orthorhombic Cu2CdGeSe4 by DFT-HSE06 -> calculated E_gap 0.98 eV [expt.: band gap = 1.27 eV (powder, external quantum efficiency edge)]
Mg4TeSe2S (R3m) by DFT-HSE06 -> calculated E_gap 1.07 eV
Mg4ZnO5 (C2/m) by DFT-HSE06 -> calculated E_gap 5.44 eV
CrGe2 (P6_222, #180) by DFT-HSE06 -> calculated E_gap 0.00 eV
BaNd2CuO5 (P4/mbm, #127) by DFT-HSE06 (remark: 4f levels left out) -> calculated E_gap 3.59 eV
Cu8Ga7TaO16 (P1, #1) by DFT-HSE06 -> calculated E_gap 1.98 eV
RbNdS2 (R-3m, #166) by DFT-HSE06 (remark: 4f levels left out) -> calculated E_gap 3.12 eV
Hg3In2Se3S3 (R3, #146) by r2SCAN+rVV10 -> calculated E_gap 0.61 eV
MgMnTe2 (Pna21) by r2SCAN+rVV10 -> calculated E_gap 2.50 eV
Li4Ge2O5 (Cm), no spin by DFT-HSE06 -> calculated E_gap 4.83 eV
InAlSb2 (P-4m2, #115) by r2SCAN+rVV10 -> calculated E_gap 0.98 eV
hexagonal BaTiO3 (P6_3/mmc, #194) by DFT-HSE06 -> calculated E_gap 3.32 eV [expt.: BaTiO3 (tetragonal, P4mm): band gap = 3.26 eV (298 K)]
Ba2Hf7O16 (R-3, #148) by DFT-HSE06 -> calculated E_gap 5.70 eV
MgZnSe2 (I-42d) by DFT-HSE06 -> calculated E_gap 3.01 eV
Ti3Sn7O20 (Cmmm) by an optimally tuned hybrid with spin-orbit coupling -> calculated E_gap 4.22 eV
La4RuSi5O18 (P1, #1) by DFT-HSE06 -> calculated E_gap 2.72 eV